Within CHGNet 0.3.0 (machine-learned potential), the (11-20) surface of DyAgPb (P63mc) (4.8 Å film) is found to have a surface energy γ of 0.46 J/m². orthorhombic Cu5AlZnGa (Fmm2) was studied in GGA-PBEsol, where its cell volume per atom equals 12.3 Å3/atom. orthorhombic UMoC2 (Pnma) was studied in GGA-PBEsol, where its formation enthalpy equals -0.35 eV atom⁻¹. CsK2InF4 (Cm) was studied in r²SCAN (remark: doubtful), where its CBM effective mass equals 0.76 m0. A substitutional arsenic impurity at the germanium site in orthorhombic copper metagermanate (1 of 8 replaced) was studied in optB86b-vdW+U (remark: not the ground state), where its total magnetization of the cell equals 7.037 μ_B and its highest spin moment of any atom equals 0.697 μ_B. A neutral selenium-site vacancy (site 1 of 4) in triclinic Mg2Pb5Se7 (P-1) (simulation box of 28 atoms) was studied in r²SCAN, where its mean radial shift ⟨Δr⟩ of the defect's first neighbours (negative if inward) equals -0.052 angstrom and its maximum atomic displacement in the host lattice equals 0.408 angstrom. Within rVV10, a 2D form of monoclinic Sn4PtS8Se2 (Cm) (1-layer-thick film) is found to have a formation enthalpy of -0.37 eV atom⁻¹. Within HSE, a (001) slab of monoclinic CuWO4 (copper(II) tungstate) (P21/c) (t_film = 10.5 Å) (remark: not the ground state) is found to have an electron affinity χ of 4.89 eV. triclinic SiAsS (P-1) was studied in revTPSS, where its harmonic average of the effective mass of holes over crystal directions equals 1.219 m0. hexagonal Y3MnAl3Ge2 (P-62m) was studied in PET-OMat-S (machine-learned potential) (remark: not the ground state), where its c44 equals 82.21 GPa, its isotropic Poisson ratio (VRH) equals 0.169, its speed of sound (longitudinal, polycrystalline) equals 5.298 km s⁻¹, its aggregate shear-wave velocity VS equals 3.344 km s⁻¹ and its elastic-constant Debye temperature TD equals 405.6 K. Within mBEEF, Bi substituting for Se in MgAgSe2O6 (C2/m) (1 in 6) (remark: doubtful: it includes the strain energy of another functional's geometry) is found to have a substitutional energy of 1.18 eV. A neutral C vacancy in TaMo3CN3 (P3m1) (32-atom cell, from the pure elements) was studied in r²SCAN, where its formation energy equals 2.17 eV. the tetragonal LaNi4In6(001) surface (I-42m) (t_film = 14.2 Å) was studied in r²SCAN, where its vacuum work function equals 4.37 eV. cubic CoAgAl2 (Fm-3m) was studied in TASK, where its near-Fermi-level density of states (DOS, window half-width ≈ 0.2 eV) equals 0.539 states/eV per atom and its average Fermi velocity equals 5.530 10⁵ m/s. In experiments on La2NiTiO6 (P21/c), the ordered moment is 2.05 μB (for Ni, 1.5 K, neutron powder diffraction). rhombohedral La2NiTiO6 (R-3) was studied in HISS (remark: not the ground state), where its highest spin moment of any atom equals 1.760 μ_B. The neutral tin self-interstitial in cubic Ba2ScSnO6 (Fm-3m) (simulation box of 30 atoms) was studied in r²SCAN, where its maximum atomic displacement in the host lattice equals 1.945 angstrom.